According to r²SCAN+rVV10, SnTiNi2 [No. 225] has an E_f of -0.46 eV/atom. In the lab, it shows a formation enthalpy of -187 kJ/mol (298 K, direct reaction calorimetry).
At the r2SCAN level, Ni3Rh2 [R-3m] shows an average energy of a set of vacancies of 1.71 eV.
According to r²SCAN+rVV10, Ni2SrP2 [No. 139] has a volumetric mass density of 5.36 g/cm³, a cohesive energy of 4.65 eV/atom and a DOS(EF) of 0.585 per eV per atom.
At the r²SCAN+rVV10 level, SnHgAg2Se4 [No. 82] shows an E_f of -0.27 eV/atom.
According to r²SCAN+rVV10, HoTlS2 [No. 166] has an E_f of -1.74 eV/atom.
At the r2SCAN level, AgMgDy [No. 189] (remark: 4f moments left out) shows a net spin moment of 0.00 μB/atom.
According to r²SCAN+U+rVV10, NiSnCl6 (nickel chlorostannate) [No. 163] has a largest site-resolved magnetic moment of 1.67 Bohr magnetons, a spontaneous magnetization of 0.00 T and a lowest energy among non-FM spin configurations, referenced to FM of -1 meV per magnetic atom.
At the r2SCAN level, a (001)-oriented surface of NiTa2Si2 [No. 12] (no spin) shows an electron work function of 4.85 eV.
At the r2SCAN level, a neutral N monovacancy in Ti4ErN6 [No. 63] (remark: 4f moments left out) shows a net magnetic moment of the vacancy supercell relative to the pristine supercell of 0.00 Bohr magnetons.
According to r2SCAN, Y2Ta3Ge4 [P21/c] has a net spin moment of 0.00 μB/atom.
At the r2SCAN level, Ti2Zn2Al [Cmmm] shows an incompressibility of 116 GPa.
At the r2SCAN level, a (01-12)-oriented surface of Al15Ca2Sr2 [No. 166] shows a surface energy γ of 0.59 J m⁻².
At the r2SCAN level, In2AsP [No. 115] shows a net spin moment of 0.00 μB/atom.
At the r2SCAN level, MnFe14Ga [Cmmm] shows an E_f of 0.00 eV/atom.
At the r²SCAN+rVV10 level, PdNd2Te3 [No. 62] (remark: 4f moments left out) shows a net spin moment of 0.00 μB/atom.
According to r2SCAN, a (111)-oriented surface of NbZr3O [No. 221] has a surface energy γ of 1.93 J m⁻².